[SCAN+rVV10] Ca2UCdO6 (space group Fm-3m): average volume per atom = 15 Å³ per atom
[GGA-PBEsol] FeRu4In5 (space group P4/mmm), at 10 GPa: average volume per atom = 15 Å³ per atom
[r2SCAN-L] wurtzite SiC, B4-type starting model: average volume per atom = 10 Å³ per atom [lab value: volume 10.34 Å³/atom (diffraction)]
[HSE] La6GdSe8 (space group Fm-3m, No. 225): average volume per atom = 30 Å³ per atom
[MACE-MPA-0 (machine-learned potential)] BaZrN2 (space group R-3m), -0.8% biaxial strain in the (10-10) plane: average volume per atom = 16 Å³ per atom
[r²SCAN] ZrTi3N2 (space group Imma, No. 74): average volume per atom = 13 Å³ per atom
[PET-OMat-S (machine-learned potential)] Co2Mo2Si3Ge (space group P4mm): average volume per atom = 13 Å³ per atom
[HSE] wurtzstannite Cu2ZnSnS4: average volume per atom = 20 Å³ per atom [lab value: Cu2ZnSnS4 (I-4): volume 20.02 Å³/atom (293 K, diffraction)]